Simulation summary

DFT-PBEsol gives RuRh2CoAl4 (space group P4mm) an elastic modulus C33 of 361.1 GPa, an elastic modulus C44 of 126.7 GPa, a Voigt-Reuss-Hill Poisson ratio ν_VRH of 0.257, a polycrystalline longitudinal elastic wave velocity v_l of 6.922 km s⁻¹, an aggregate shear-wave velocity V_S of 3.958 km s⁻¹ and a θ_D from elastic constants of 561.2 K.
DFT-PBEsol gives HfZr2N3 (space group P-3m1) an elastic modulus C33 of 442.3 GPa, an elastic modulus C44 of 205.0 GPa, a Voigt-Reuss-Hill Poisson ratio ν_VRH of 0.250, a polycrystalline longitudinal elastic wave velocity v_l of 7.194 km s⁻¹, an aggregate shear-wave velocity V_S of 4.154 km s⁻¹ and a θ_D from elastic constants of 605.7 K.
PBE+D3(BJ) predicts that BiSbSeTe2 (space group R3m) has an elastic modulus C33 of 48.49 GPa, an elastic modulus C44 of 31.91 GPa and a Voigt-Reuss-Hill Poisson ratio ν_VRH of 0.240.
DFT-PBEsol gives MgCdZnO3 (space group P3m1) an elastic modulus C33 of 285.1 GPa and an elastic modulus C44 of 61.24 GPa.
DFT-PBEsol predicts that ThRu3B2 (space group P6/mmm) has an elastic modulus C33 of 406.3 GPa, an elastic modulus C44 of 92.83 GPa, a Voigt-Reuss-Hill Poisson ratio ν_VRH of 0.310, a polycrystalline longitudinal elastic wave velocity v_l of 5.830 km s⁻¹, an aggregate shear-wave velocity V_S of 3.059 km s⁻¹ and a θ_D from elastic constants of 430.5 K.
DFT-PBEsol gives ThCu2 (space group P6/mmm) an elastic modulus C33 of 121.4 GPa, an elastic modulus C44 of 36.06 GPa and a Voigt-Reuss-Hill Poisson ratio ν_VRH of 0.344.
DFT-PBEsol gives Ti2InN3 (space group P-3m1) an elastic modulus C33 of 425.2 GPa and an elastic modulus C44 of 131.3 GPa.
DFT-PBEsol gives In2PSb (space group P3m1) an elastic modulus C33 of 103.3 GPa, an elastic modulus C44 of 19.43 GPa, a Voigt-Reuss-Hill Poisson ratio ν_VRH of 0.304, an empirically estimated Vickers hardness of 3.482 GPa, a polycrystalline longitudinal elastic wave velocity v_l of 3.922 km s⁻¹ and an aggregate shear-wave velocity V_S of 2.082 km s⁻¹.
DFT-PBEsol predicts that MgZnGe2O6 (space group R3) has an elastic modulus C33 of 270.6 GPa, an elastic modulus C44 of 55.62 GPa, a highest Γ-point phonon frequency of the simulation cell of 680.3 cm^-1, a Voigt-Reuss-Hill Poisson ratio ν_VRH of 0.303, a polycrystalline longitudinal elastic wave velocity v_l of 7.148 km s⁻¹ and an aggregate shear-wave velocity V_S of 3.803 km s⁻¹.
DFT-PBE gives Ti2Mo2CN (space group I-4m2) an elastic modulus C33 of 220.5 GPa and an elastic modulus C44 of 84.50 GPa.
DFT-PBEsol predicts that Sn2S3Se (space group R-3m) has an elastic modulus C33 of 86.12 GPa, an elastic modulus C44 of 24.18 GPa, a Voigt-Reuss-Hill Poisson ratio ν_VRH of 0.234, a polycrystalline longitudinal elastic wave velocity v_l of 3.931 km s⁻¹, an aggregate shear-wave velocity V_S of 2.316 km s⁻¹ and a θ_D from elastic constants of 265.0 K.
DFT (LDA) predicts that Sc2PBr3 (space group P4/mmm) has an elastic modulus C33 of 197.8 GPa and an elastic modulus C44 of 19.92 GPa.
DFT (LDA) gives Sn2CGe (space group R3m) an elastic modulus C33 of 180.0 GPa, an elastic modulus C44 of 41.41 GPa, a Voigt-Reuss-Hill Poisson ratio ν_VRH of 0.271 and an empirically estimated Vickers hardness of 6.374 GPa.
DFT-PBEsol gives In2AlAs2Sb (space group P3m1) an elastic modulus C33 of 105.0 GPa, an elastic modulus C44 of 22.72 GPa, a Voigt-Reuss-Hill Poisson ratio ν_VRH of 0.299 and an empirically estimated Vickers hardness of 3.827 GPa.
DFT-PBEsol gives Ni2AuIn2 (space group P3m1) an elastic modulus C33 of 261.1 GPa and an elastic modulus C44 of 36.08 GPa.
DFT-PBE predicts that RuRhAl2 (space group P4/mmm) has an elastic modulus C33 of 344.6 GPa and an elastic modulus C44 of 113.2 GPa.
DFT (r2SCAN) gives Ti3C2F (space group P-4m2) an elastic modulus C33 of 302.9 GPa and an elastic modulus C44 of 55.96 GPa.
DFT-PBE gives RuNiSi4 (space group P4/mmm) an elastic modulus C33 of 207.3 GPa, an elastic modulus C44 of 64.57 GPa, a Voigt-Reuss-Hill Poisson ratio ν_VRH of 0.374, a polycrystalline longitudinal elastic wave velocity v_l of 6.368 km s⁻¹, an aggregate shear-wave velocity V_S of 2.859 km s⁻¹ and a θ_D from elastic constants of 395.8 K.
DFT-PBE predicts that Co2FeAl (space group P4/mmm) has an elastic modulus C33 of 276.6 GPa, an elastic modulus C44 of 138.2 GPa and a highest spin moment of any atom of 2.818 μ_B. In experiments on CoFe0.5Al0.5 (Pm-3m), the ordered moment is 2.68 μB (film, 10 nm, for Fe, 300 K, XMCD sum rules).
DFT-PBEsol gives Ag2Mg3Zn (space group P63/mmc) an elastic modulus C33 of 109.2 GPa, an elastic modulus C44 of 27.52 GPa, a highest Γ-point phonon frequency of the simulation cell of 412.6 cm^-1, a Voigt-Reuss-Hill Poisson ratio ν_VRH of 0.301, a polycrystalline longitudinal elastic wave velocity v_l of 4.028 km s⁻¹ and an aggregate shear-wave velocity V_S of 2.149 km s⁻¹.
r²SCAN+D4 gives Al2TeSe (space group P-6m2) an elastic modulus C33 of 27.72 GPa, an elastic modulus C44 of 6.79 GPa and a highest Γ-point phonon frequency of the simulation cell of 452.7 cm^-1.
GFN1-xTB (tight binding) gives AlB4N5 (space group R3m) an elastic modulus C33 of 652.0 GPa and an elastic modulus C44 of 172.2 GPa.
DFT-PBEsol predicts that ZnInGaTe4 (space group I-4) has an elastic modulus C33 of 45.97 GPa, an elastic modulus C44 of 22.47 GPa, a highest Γ-point phonon frequency of the simulation cell of 207.9 cm^-1, an alloy formation enthalpy from the I-4 parent compounds ZnIn2Te4 and ZnGa2Te4 of 1.405 meV atom⁻¹, a Voigt-Reuss-Hill Poisson ratio ν_VRH of 0.260 and a polycrystalline longitudinal elastic wave velocity v_l of 3.148 km s⁻¹.
DFT-PBE gives Si6Ge5Sn (space group P3m1) an elastic modulus C33 of 149.4 GPa, an elastic modulus C44 of 43.93 GPa, a Voigt-Reuss-Hill Poisson ratio ν_VRH of 0.225 and an empirically estimated Vickers hardness of 6.935 GPa.
DFT-PBEsol gives PdNiIn3 (space group P3m1) an elastic modulus C33 of 215.2 GPa and an elastic modulus C44 of 51.47 GPa.
DFT (r2SCAN) predicts that TiVRuC (space group P-3m1) has an elastic modulus C33 of 452.2 GPa and an elastic modulus C44 of 23.37 GPa.
DFT-PBE gives GaAl3P2Sb2 (space group R3m) an elastic modulus C33 of 124.8 GPa and an elastic modulus C44 of 30.14 GPa.
PBE+D3(BJ) gives Hf2ZrSe3Te3 (space group P3m1) an elastic modulus C33 of 47.28 GPa, an elastic modulus C44 of 17.05 GPa and a Voigt-Reuss-Hill Poisson ratio ν_VRH of 0.205.
DFT-PBEsol gives VWGe2Si2 (space group P4/mmm) an elastic modulus C33 of 417.5 GPa, an elastic modulus C44 of 189.8 GPa, a Voigt-Reuss-Hill Poisson ratio ν_VRH of 0.180, a polycrystalline longitudinal elastic wave velocity v_l of 6.719 km s⁻¹, an aggregate shear-wave velocity V_S of 4.198 km s⁻¹ and a θ_D from elastic constants of 573.8 K.
DFT-PBE gives Ti3CN2 (space group P-3m1) an elastic modulus C33 of 500.7 GPa and an elastic modulus C44 of 201.3 GPa.
DFT-PBEsol predicts that Ga3PAsSb (space group P3m1) has an elastic modulus C33 of 136.9 GPa and an elastic modulus C44 of 34.91 GPa.
DFT-PBEsol gives TiRuIrAl (space group P4mm) an elastic modulus C33 of 434.7 GPa, an elastic modulus C44 of 121.9 GPa, a Voigt-Reuss-Hill Poisson ratio ν_VRH of 0.292, a polycrystalline longitudinal elastic wave velocity v_l of 5.951 km s⁻¹, an aggregate shear-wave velocity V_S of 3.223 km s⁻¹ and a θ_D from elastic constants of 446.4 K.